Cd₃TeSeS [P3m1, #156] / r2SCAN+rVV10 / E_form: -0.65 eV atom⁻¹
RaNiC₂ [P4/nmm, #129] / r2SCAN / E_form: -0.06 eV atom⁻¹
Bi₂SeS₂ [R3̄m, #166] / r2SCAN+rVV10 / E_form: -0.41 eV atom⁻¹
AgPaO₃ [Pnma, #62] / HSE06 / E_form: -2.64 eV atom⁻¹
LuSiO [R3̄m, #166] / r2SCAN / E_form: -2.33 eV atom⁻¹
Ni₂PtIrO₈ [Cmmm, #65] / r2SCAN / E_form: -0.84 eV atom⁻¹
MgFeO₂ [Pmma, #51] / r2SCAN+U / E_form: -2.23 eV atom⁻¹
CuZn₃S₄ [I4̄2m, #121] / r2SCAN / E_form: -0.75 eV atom⁻¹
Hf₂Ta₃C₅ [C2/m, #12] / r2SCAN / E_form: -0.88 eV atom⁻¹
Hg₂CdSe₂S [Cmc2₁, #36] / r2SCAN+rVV10 / E_form: -0.39 eV atom⁻¹
ZrCo₂Si₂ [Pbcm, #57] / r2SCAN / E_form: -0.61 eV atom⁻¹
rock-salt ScP [Fm3̄m, #225] / r2SCAN / E_form: -1.69 eV atom⁻¹; vs expt.: formation enthalpy = -343 kJ/mol, or -1.78 eV/atom (298 K, Knudsen effusion at 1767-2209 K)